crystal & space group & system & functional & V/N [Å3/atom] & lab value \\
\hline
MnFe2 & C2/m, monoclinic & - & PBEsol & 10.4 & - \\
LaCsSi2O6 & P4/mmm, tetragonal & - & SevenNet-0 (machine-learned potential) & 10.9 & - \\
Mg2Ni2Si3 & C2/m & -1% uniaxial strain along [100] & PBEsol & 13.8 & - \\
SnFe2Zr & Fm-3m, cubic & - & WC & 14.6 & - \\
C12H12N2Te2 & P-1, triclinic & uniaxially strained by +1.5% along [001] & rVV10 & 11.3 & unstrained C12H12N2Te2 (P-1): volume 11.63 Å³/atom (93 K, diffraction) \\
CsCl-type CaHg & Pm-3m & - & HSE06 & 27.1 & - \\
Hf6C & P-31m, trigonal & - & r2SCAN+SOC & 20.1 & - \\
GaCdAg6 & P4/mmm, tetragonal & - & PBEsol & 16.9 & - \\
WUB4 & Cmmm, orthorhombic & - & PET-OMat-S (machine-learned potential) & 10.5 & - \\
SnCl2F & I4/mmm, tetragonal & under 2 GPa pressure & PET-OMat-S+D3(BJ) (machine-learned potential) & 28.4 & - \\
TiCl2 & Fmm2 & +1% biaxial strain in the (010) plane & HSE06+D3 & 19.5 & - \\
wurtz-stannite Cu2MgSiS4 & - & under biaxial strain of +1% in the (001) plane & HSE06 & 19.2 & unstrained Cu2MgSiS4 (Pmn21): volume 18.83 Å³/atom (293 K, diffraction) \\